Computed values

crystal & space group & system & expt. & theory & remark & result \\
\hline
Co$_7$Hf & P$\bar{6}$m2, no. 187 & - & - & PBEsol & without LO-TO splitting & ω$_{max}$(Γ) 276 cm^-1 \\
GeAsSe & Pnna, no. 52 & +0.75% equibiaxial strain in (001) & - & HSE06+D3(BJ) & - & computed bandgap energy 2.26 eV \\
CoPtCu2Al4 & P4mm & - & - & SevenNet-0 (machine-learned potential) & - & lowest q = 0 optical phonon frequency ν$_{opt}$ (minus sign if imaginary) 46.20 cm^-1 \\
Sc$_4$AsS$_4$ & C2/m, no. 12 & +4.5% uniaxial deformation along [100], cell otherwise fixed & - & LDA & - & mean density of states in a window of roughly ±0.2 eV centred on E$_F$ 0.294 states/eV per atom \\
ZnCu$_2$SiSSe$_3$ & Cm, no. 8 & - & - & PET-OMat-S (machine-learned potential) & - & formation energy -0.43 eV/atom \\
theta-TaN & P$\bar{6}$m2, no. 187 & -2.4% equibiaxial strain in (10$\bar{1}$0) & unstrained TaN (P-6m2): volume = 10.78 Å³/atom (diffraction) & MACE-MPA-0 (machine-learned potential) & - & volume 10.5 Å3/atom \\
TaNaF$_6$ & Fm$\bar{3}$m, no. 225 & +3% equibiaxial strain in (111), other strain components zero & - & r2SCAN & - & elastic strain energy 3.674 meV per atom; average in-plane stress (tensile positive) 1.480 GPa \\
Au3CuInBi & P3m1 & - & - & PBEsol & - & mean density of states in a window of roughly ±0.2 eV centred on E$_F$ 0.385 states/eV per atom \\
ZnS & Cmcm, no. 63 & - & ZnS (F-43m): band gap = 3.7 eV (295 K, optical transmission) & DD-RSH-CAM & - & computed direct band gap 3.613 eV \\
Ca2LaNbO6 & P21/c & -1% uniaxial strain along [001] & - & r2SCAN & - & volume 13.9 Å3/atom \\
monoclinic AgCNS & - & -1.5% equibiaxial strain in (100) & - & PBEsol & doubtful: it relaxed to a cell whose proportions differ from the given one's by over 8% & reciprocal of the direction-averaged inverse hole effective mass 1.107 m0; elastic strain energy 0.173 meV per atom; average in-plane stress (tensile positive) -0.124 GPa \\
Zn$_2$Ni$_4$Zr$_3$ & C2/m, no. 12 & - & - & AM05 & doubtful: it includes the strain energy of another functional's geometry & formation energy -0.36 eV/atom \\
Al$_3$AgNiCo & I4/mmm, no. 139 & I4/mmm-type order, 80% pairs of dissimilar atoms & - & TM & - & mean density of states in a window of roughly ±0.4 eV centred on E$_F$ 0.499 states/eV per atom \\
Mg2Cd2ZnSe5 & R3m & - & - & PBEsol & - & volume 20.8 Å3/atom \\
Ag$_2$Ba & Cmmm, no. 65 & - & - & WC & - & computed bandgap energy 0.00 eV \\
BaCu2Si & R3m & - & - & PBEsol & - & mean density of states in a window of roughly ±0.2 eV centred on E$_F$ 0.488 states/eV per atom; mean Fermi velocity ⟨v$_F$⟩ 4.730 10⁵ m/s \\